{"formula": "tetragonal Cd2MgTe4Zn", "sg": "No. 82", "xc": "r2SCAN+rVV10, at 300 K with vibrations", "mean atomic volume at T = 300 K (r²SCAN, lattice vibrations included) [Å3/atom]": 32.75}
{"formula": "cubic Ta3Ti", "sg": "No. 225", "xc": "r2SCAN, from the optical spectrum", "ħω_p (Drude) [eV]": 7.05}
{"formula": "AuCrO4", "sg": "P-1", "xc": "r2SCAN+U", "shear modulus μ [GPa]": 59, "Young's modulus [GPa]": 152}
{"formula": "monoclinic AgInMg2Se4", "sg": "No. 8", "xc": "DFT-r2SCAN", "net magnetic moment μ [Bohr magnetons per atom]": 0.0}
{"formula": "tetragonal InTa2Ti2", "sg": "No. 139", "xc": "DFT-r2SCAN", "V/N [Å3/atom]": 18}
{"formula": "TiV2O4", "sg": "Cmmm", "xc": "r2SCAN+rVV10", "V/N [Å3/atom]": 11}
{"formula": "CaHfBr6", "sg": "P-31m", "xc": "PBE0", "calculated Eg [eV]": 4.8}
{"formula": "rhombohedral Ga3NO3", "sg": "No. 166", "xc": "DFT-HSE06", "κph at 300 K along the most thermally conductive direction, from the BTE at the HSE06 level [W m-1 K-1]": 14.77}
{"formula": "orthorhombic Ga9Rh2Sc3", "sg": "No. 71", "xc": "r2SCAN, from the optical spectrum", "ħω_p (Drude) [eV]": 3.11}
{"formula": "orthorhombic Al4Ba7Ge9", "sg": "No. 42", "xc": "DFT-r2SCAN", "V/N [Å3/atom]": 29}
{"formula": "GeP2Se6", "sg": "R3", "xc": "HSE06 with spin-orbit coupling where it matters, at 300 K", "hole density-of-states effective mass (HSE06) [m0]": 3.50}
{"formula": "Ba2ZnN2", "sg": "I4/mmm", "xc": "DFT-HSE06", "net magnetic moment μ [Bohr magnetons per atom]": 0.0}
{"formula": "cubic MgTb", "sg": "No. 221", "experiment": "volume = 26.96 Å³/atom (diffraction)", "xc": "DFT-r2SCAN", "V/N [Å3/atom]": 27}
{"formula": "trigonal Bi4MgSe7", "sg": "No. 164", "xc": "r2SCAN+rVV10", "E_form [eV per atom]": -0.6}
{"formula": "monoclinic CoPd2Th3", "sg": "No. 11", "xc": "r2SCAN, from the optical spectrum", "ħω_p (Drude) [eV]": 2.98}
{"formula": "Al5Sb3Te3", "sg": "Pmm2", "case": "temperature: 300, mass of: Al, mass: 115.0", "xc": "Boltzmann equation in r2SCAN, with Al's mass set to 115", "average lattice thermal conductivity at 300 K (BTE, r2SCAN) with the atomic mass of one element changed [W m-1 K-1]": 6.30, "lattice thermal conductivity along the most conductive direction at 300 K (BTE, r2SCAN, atomic mass of one element changed) [W m-1 K-1]": 9.15, "lattice thermal conductivity along the least conductive direction at 300 K (BTE, r2SCAN, one element's atomic mass modified) [W m-1 K-1]": 4.00, "lattice thermal conductivity anisotropy κ_max/κ_min at 300 K with one element's mass changed (BTE, r2SCAN)": 2.29, "direction-averaged κL at 300 K without isotope scattering (r2SCAN phonon BTE, modified atomic mass for one element) [W m-1 K-1]": 6.38, "average frequency-normalised phonon broadening at 300 K from Boltzmann transport in r2SCAN with a modified mass for one element [%]": 0.70}
{"formula": "orthorhombic Pd4Si4Zr3", "sg": "No. 71", "xc": "phonons alone in r2SCAN, at 300 K", "r2SCAN electron mean free path at 300 K, including any spin-orbit correction [nm]": 16.4, "resistivity due to electron-phonon scattering at 300 K [uOhm cm]": 47.36}
{"formula": "orthorhombic GeHfMo", "sg": "No. 62", "xc": "DFT-r2SCAN", "net magnetic moment μ [Bohr magnetons per atom]": 0.0}
{"formula": "alpha-AlCaF5", "xc": "G₀W₀@r2SCAN", "calculated direct–fundamental quasiparticle gap difference (G₀W₀, electron–hole interaction neglected) [eV]": 0.00}
{"formula": "hexagonal Cd12Li3NaSr2", "sg": "No. 187", "xc": "DFT-r2SCAN", "E_form [eV per atom]": -0.2}
{"formula": "cubic Os4PaSc3", "sg": "No. 229", "xc": "DFT-r2SCAN", "V/N [Å3/atom]": 17}
{"formula": "RbAlSi3O8", "sg": "P-1", "xc": "DFT-r2SCAN", "remark": "or more", "largest principal effective mass of holes [m0]": 50}
{"formula": "tetragonal Cu2Ga7Ru", "sg": "No. 128", "xc": "DFT-r2SCAN", "calculated density [g cm⁻³]": 7.76, "energy above the convex hull of competing phases [meV per atom]": 42, "cohesive energy [eV per atom]": 3.57, "DOS at the Fermi level [per eV per atom]": 0.25}
{"formula": "hexagonal In2O7Zn4", "sg": "No. 194", "xc": "DFT-r2SCAN", "V/N [Å3/atom]": 13}